Simulation summary

Task: estimate the PET-OMat-S (machine-learned potential) result for In4AuSb5 (R3m, No. 160).
Answer: cell volume per atom 35.0 Å³/atom

Q: What does PBEsol give for BaMgGe (F-43m, No. 216)?
A: The cell volume per atom is 31.8 Å³/atom.
Measurements on BaMgGe (P4/nmm) find a volume of 28.42 Å³/atom (diffraction).